Calculated properties

DFT (PBEsol) run on CLi (Immm, orthorhombic), +1.6% biaxial strain parallel to (001) finished: unit cell dimension a = 3.629 Å, unit-cell edge length b = 4.882 Å, c-axis lattice parameter = 5.276 Å, crystallographic density D_x = 1.347 g cm⁻³, mean NN distance = 1.733 Å, shortest C–neighbor distance in the first coordination shell = 1.261 Å; vs expt.: CLi (Immm): a = 3.652, b = 4.831, c = 5.434 Å (diffraction, on the paper's own axes); unstrained CLi (orthorhombic, Immm): density 1.31 g/cm³ (X-ray)
DFT (PBE) run on zinc-blende ZnTe finished: V/N = 29.9 Å³ per atom; vs expt.: volume 28.22 Å³/atom (diffraction)
DFT (PBEsol) run on ScZnSb (F-43m) (remark: without LO-TO splitting) finished: highest optical phonon frequency at Γ = 193 cm^-1
PBE+D3 run on zinc-blende beryllium selenide (F-43m, cubic) finished: calculated minimum direct band gap = 4.353 eV; vs expt.: smallest direct gap 5.5 eV (zincblende, direct gap at zone centre)